cubic Ni<sub>3</sub>Sb (Pm-3m)
functional: r2SCAN, at 300 K with vibrations
volume at 300 K with vibrations by r2SCAN: 12.76 Å³ per atom
expt.: Ni3Sb (Pmmn): volume 13.02 Å³/atom (diffraction)